We ran r2SCAN+D3(BJ) on V3Cu [#65] and found that its cell volume per atom is 12.5 Å3/atom. We ran PET-OMAD-S (machine-learned potential) on Mo3WPt8 [#12] and found that its cell volume per atom is 14.9 Å3/atom. When VPt3 (Pm-3m) is measured, the volume is 14.59 Å³/atom (diffraction). When VPt3 [#194] is calculated with r²SCAN, the cell volume per atom is 14.7 Å3/atom. We ran r²SCAN on YCoSb2 [#129] and found that its cell volume per atom is 22.3 Å3/atom. When Cd3Hg3S4Se2 [#1] is calculated with GGA-PBEsol, the cell volume per atom is 26.2 Å3/atom. In experiments on Nb4N5 (I4/m), the volume is 11.28 Å³/atom (diffraction). We ran GGA-PBEsol on Nb4N5 [#87] and found that its cell volume per atom is 11.0 Å3/atom. We ran LDA on ZnTaNbN4 [Imma] and found that its cell volume per atom is 11.5 Å3/atom. When MoGeO2 [#166] is calculated with GGA-PBEsol, the cell volume per atom is 11.7 Å3/atom. We ran HSE on SrCaSnO4 [Cmcm] and found that its cell volume per atom is 14.3 Å3/atom. We ran GGA-PBEsol on LiVF4 [#65] and found that its cell volume per atom is 10.8 Å3/atom. We ran SevenNet-0 (machine-learned potential) on Sn5PbO8 [#10] (remark: doubtful: it relaxed to a cell whose proportions differ from the given one's by over 8%) and found that its cell volume per atom is 16.8 Å3/atom. When VSe5 [#63] is calculated with r2SCAN+D3(BJ), the cell volume per atom is 23.7 Å3/atom. When Hf3RhPd2Al3 [P-62m] is calculated with GGA-PBEsol, the cell volume per atom is 16.9 Å3/atom. When Mg2BiPO6 (Pnma) is measured, the volume is 12.25 Å³/atom (diffraction). We ran SOGGA11 on Mg2BiPO6 [#63] and found that its cell volume per atom is 13.6 Å3/atom. When Zn2NBr [#33] is calculated with r²SCAN, the cell volume per atom is 18.1 Å3/atom. When LuB2C [#55] is calculated with r²SCAN, the cell volume per atom is 10.1 Å3/atom. We ran PET-MAD-S 1.6 (machine-learned potential) on LaRu2GeN [#63] and found that its cell volume per atom is 16.1 Å3/atom. When TaCoCuAl [#216] is calculated with r2SCAN+rVV10, the cell volume per atom is 13.1 Å3/atom. When Ta5WPt2 [#115] is calculated with EAM (force field), the cell volume per atom is 17.8 Å3/atom. In the lab, AgSbS2 (C2/c) shows a volume of 23.17 Å³/atom (diffraction). When silver antimony sulfide [#13] is calculated with HSE, the cell volume per atom is 22.4 Å3/atom. We ran GGA-PBEsol on MoAu5 [Amm2] and found that its cell volume per atom is 16.7 Å3/atom. We ran r²SCAN on Y3PdAg2 [#123] and found that its cell volume per atom is 23.0 Å3/atom. When LiAgCu16 [C2/m] is calculated with GFN1-xTB (tight binding), the cell volume per atom is 14.2 Å3/atom. When Pd2Bi2TeSe [#4] is calculated with PET-MAD-S 1.6 (machine-learned potential), the cell volume per atom is 24.3 Å3/atom. As measured, MgCu2 (Fd-3m) has a volume of 14.42 Å³/atom (diffraction). We ran r²SCAN on MgCu2 [#194] and found that its cell volume per atom is 14.0 Å3/atom. We ran GGA-PBEsol on Co4AgSe8 [#216] and found that its cell volume per atom is 19.0 Å3/atom. When SrBi2O4 [#166] is calculated with HSE06+D3, the cell volume per atom is 19.5 Å3/atom. Experiment gives BaMoO4 (I41/a) a volume of 16.67 Å³/atom (298 K, diffraction). We ran GGA-PBEsol on barium molybdate [#11] and found that its cell volume per atom is 16.9 Å3/atom. We ran HSE on 2H-YCuO2 and found that its cell volume per atom is 15.3 Å3/atom. We ran PET-OMAD-S (machine-learned potential) on Cd5Hg7S10Se2 [#6] and found that its cell volume per atom is 25.6 Å3/atom. When HfZrTiS3Se3 [#8] is calculated with BEEF-vdW, the cell volume per atom is 25.0 Å3/atom. When PtZn7Ag [#42] is calculated with HISS, the cell volume per atom is 14.7 Å3/atom.